alpha-Pt₂Si (+2% uniaxial strain along [001], other dimensions held) was studied in r2SCAN, where its lowest optical phonon at the zone centre (negative if imaginary) equals 123.2 cm⁻¹, its resistivity from phonons at 300 K (in the basal plane) equals 4.873 μΩ cm, its resistivity from phonons at 300 K (along c) equals 3.614 μΩ cm, its electron-phonon coupling constant λ equals 0.256 and its electrons' mean free path at 300 K equals 33.36 nm. Experimentally, Pt2Si (I4/mmm) has a resistivity of 35.2 μΩ cm (film, 295 K, four-point probe).

RbK₃Zn₂As₂H₂ (Pm) (-1.2% uniaxial strain along [001]) was studied in r2SCAN (remark: without LO-TO splitting), where its top optical phonon equals 1306 cm⁻¹.

Mg₂SiTe₄ (I-42m) was studied in r2SCAN, where its volume equals 34.7 Å³ per atom.

PbGe₇ (I-42m) was studied in PET-OMAD-S (machine-learned potential), where its shear modulus (Hill average) equals 29.64 GPa, its Young's modulus (Hill average) equals 75.42 GPa, its elastic constant C11 equals 83.57 GPa, its elastic constant C12 equals 40.92 GPa, its elastic constant C13 equals 41.30 GPa and its elastic constant C33 equals 82.38 GPa.